[PBEsol] HgNa2Cs2Sb2 (space group R-3m) (remark: without LO-TO splitting): ω_max(Γ) = 195 cm-1
[HSE06] GaCu3Mg4 (space group P4/mmm) (remark: without LO-TO splitting): ω_max(Γ) = 259 cm-1
[PBEsol] MgTlBiCl6 (space group P312) (remark: without LO-TO splitting): ω_max(Γ) = 272 cm-1
[HSE06] Sn3Rh3Zr3Li2Na (space group Imm2), at 3 GPa (remark: without LO-TO splitting): ω_max(Γ) = 411 cm-1
[rVV10] Sb2Se2Te (space group R3m), -3% uniaxial strain along [0001] (remark: without LO-TO splitting): ω_max(Γ) = 176 cm-1
[r2SCAN] ZnS (space group P3m1) (remark: without LO-TO splitting): ω_max(Γ) = 342 cm-1 [experiment: ZnS (F-43m): highest zone-centre phonon = 277 cm⁻¹ (Raman scattering at room temperature)]
[PBEsol] Pt2Zn2Ga (space group P-3m1) (remark: without LO-TO splitting): ω_max(Γ) = 224 cm-1
[PET-MAD-S 1.6 (machine-learned potential)] BAl2P2Sb (space group P3m1) (remark: without LO-TO splitting): ω_max(Γ) = 662 cm-1